Compound  Space group  System  Theory  Remark  Result  experiment
rock-salt chromium mononitride  -  -  MACE-MPA-0 (machine-learned potential)  not the ground state  longitudinal speed of sound in a polycrystal 5.554 km/s; transverse speed of sound in a polycrystal 2.434 km/s; elastic Debye temperature 398.5 K  -
ordered Ga₀.₅Al₀.₅Sb  F4̄3m  -  MACE-MPA-0 (machine-learned potential)  -  shear modulus (Hill average) 25.71 GPa; Young's modulus (Hill average) 66.13 GPa; highest zone-centre vibration of the computed cell 287.1 cm⁻¹; energy relative to the P-4m2 order 1.271 meV/atom; Poisson's ratio (Hill average) 0.286; Vickers hardness (empirical estimate) 3.882 GPa  Ga0.5Al0.5Sb (alloy, F-43m): Knoop hardness = 335 kgf/mm² (polycrystal)
Sn₃Se₅S  -  2D form  r²SCAN+rVV10  doubtful  ionization energy 6.34 eV  -
VFeCoGe  F4̄3m  uniaxial [111] strain of -2.25%, laterally clamped  LDA  -  density of states within about 0.2 eV of the Fermi level 0.529 states/eV per atom; mean Fermi velocity 1.920 10⁵ m/s; spin polarisation near the Fermi level 77.32 %; largest spin moment on one atom 1.017 μB  -
BaSr₂MgGe₂O₈  P3̄m1  -4.5% biaxial (0001) strain at constant perpendicular cell length  PBE+D3(BJ)  doubtful  hole mass (harmonic mean over directions) 1.375 m_e  -
InCu₇O₄  P2/m  uniaxially strained by -1.5% along [001]  GGA-PBE  -  longest distance from In to its first shell of neighbours 2.473 Å; mean transverse strain 0.761 %  -
Bh CoPt  -  -  GGA-PBEsol  -  density of states within about 0.2 eV of the Fermi level 0.973 states/eV per atom; mean Fermi velocity 3.743 10⁵ m/s; spin polarisation near the Fermi level -62.67 %; largest spin moment on one atom 1.915 μB  CoPt (CuAuI type, P4/mmm): ordered moment = 1.6 μB (for Co, atomically ordered)
TiSnS₄  I4̄  uniaxially strained by +1.5% along [001]  LDA  -  mean transverse strain -0.720 %  -
In₅N₂P₂As  I4̄m2  -  GGA-PBEsol  -  lattice constant a 3.944 Å; lattice constant c 27.58 Å; density 5.719 g/cm³; mean distance to the nearest neighbour 2.357 Å; shortest distance from P to its first shell of neighbours 2.502 Å; longest distance from P to its first shell of neighbours 2.506 Å  -
Sc3GaH12  R-3m  -  GGA-PBEsol  -  lowest optical phonon at the zone centre (negative if imaginary) -238.5 cm⁻¹  -
InAl₅P₂As₄  Pmm2  +2.4% biaxial (010) strain at constant perpendicular cell length  GFN1-xTB (tight binding)  -  energy relative to the unstrained cell 11.19 meV/atom; mean in-plane stress, positive in tension 3.198 GPa  -
AgSbTeSe  R3m  -  r²SCAN  -  volume 26.0 Å³ per atom  -
Sn₂Ge₃Se₂Te₃  Cm  -  GGA-PBEsol  -  shortest distance from Sn to its first shell of neighbours 2.824 Å; longest distance from Sn to its first shell of neighbours 3.208 Å  -
Ag₂In₃  C2/m  at 1 gigapascals  GGA-PBEsol  doubtful: the k-mesh, or the interpolation on it, may be too coarse  lattice constant a 5.703 Å; lattice constant b 3.196 Å; lattice constant c 11.55 Å; mean distance to the nearest neighbour 2.884 Å; shortest distance from In to its first shell of neighbours 2.884 Å; longest distance from In to its first shell of neighbours 3.269 Å  -
MgPb₂TeO₆  Fm3̄m  +1% biaxial (001) strain at constant perpendicular cell length  GGA-PBE  -  lowest optical phonon at the zone centre (negative if imaginary) -116.6 cm⁻¹  -
Al₃B₃N₅P  P3m1  -  PBE+D3(BJ)  without LO-TO splitting  highest zone-center phonon 1124 cm⁻¹  -
Sn₃GeSi₂N₈  Pm  under biaxial strain of +2.4% in the (001) plane  GGA-PBEsol  -  theoretical smallest direct gap 1.119 eV  -
perovskite KNiF3  Pm-3m  -  GGA-PBEsol  -  volume 12.6 Å³ per atom  -
B2 ScCd  -  -  AM05  -  density of states within about 0.2 eV of the Fermi level 1.110 states/eV per atom; mean Fermi velocity 3.122 10⁵ m/s  -
SnHfO₃  R3̄  -4.5% biaxial (0001) strain at constant perpendicular cell length  PBE0@PBE  -  theoretical smallest direct gap 4.322 eV  -
MoTiTe₄  P6̄m2  -  r²SCAN  -  theoretical band gap 0.00 eV  -
HfTaAlC  P6̄m2  -  r²SCAN  -  density 10.86 g/cm³; mean distance to the nearest neighbour 2.386 Å  -
In₂GaAlN₄  P3m1  +1.5% biaxial (112̄0) strain at constant perpendicular cell length  PET-OMAD-S (machine-learned potential)  -  energy relative to the unstrained cell 6.740 meV/atom; mean in-plane stress, positive in tension 5.254 GPa  -
ordered ZnS₀.₅Se₀.₅  P4̄m2  under biaxial strain of -2.4% in the (001) plane  SevenNet-0+D3(BJ) (machine-learned potential)  -  energy relative to the unstrained cell 5.350 meV/atom; mean in-plane stress, positive in tension -1.718 GPa  -
Nb2MnCoSb2  R3m  +1.5% uniaxial strain along [11-20]  GGA-PBE  -  theoretical smallest direct gap 0.287 eV  -
TaO2F  P42/mmc  +3% biaxial strain in the (001) plane  LDA  -  volume 15.6 Å³ per atom  -
BiSb₅Te₉  Cm  under biaxial strain of -1.2% in the (001) plane  r²SCAN+rVV10  doubtful: the gap is so narrow that the bands may be crossed or inverted  theoretical smallest direct gap 0.091 eV  -
NaO4I  I41/a  +2.4% uniaxial strain along [110]  LDA  -  theoretical band gap 1.73 eV  -
Mo₂Ru₂CN₃  P3m1  at 4 gigapascals  r²SCAN  -  change in volume -1.672 %  -
alpha-vanadium(V) oxide  Pmmn  -  GGA-PBEsol  -  lattice constant a 3.543 Å; lattice constant b 11.59 Å; density 3.450 g/cm³; mean distance to the nearest neighbour 1.696 Å  a = 11.52 Å (oP14, on the paper's own axes), density = 3.36 g/cm³ (293 K)
TiTa₃NbC₅  R3m  -  GGA-PBEsol  -  theoretical band gap 0.00 eV  -
c-boron nitride  -  under biaxial strain of -1% in the (001) plane  LDA  -  theoretical smallest direct gap 8.698 eV  BN (hexagonal (layered), P63/mmc): smallest direct gap = 6.42 eV (film, 300 K, photocurrent excitation spectroscopy)